Calculations on AsTi [P63/mmc] with DFT-r2SCAN yield a shear modulus of 79.4 GPa and an elastic modulus (E) of 197 GPa.
Calculations on Ge2ScZr [Amm2] with DFT-PBE yield a mean atomic volume of 19.1 A^3/atom.
Calculations on F7FePb [Cmcm] with r2SCAN+U yield a magnetic moment of 0.00 Bohr magnetons per atom.
Calculations on KO3Ta [Pm-3m] with DFT-HSE06 yield a heat of formation of -2.74 eV atom⁻¹. Experimentally, KO3Ta (Pm-3m) has a formation enthalpy of -1408 kJ/mol (perovskite, powder, calorimetry).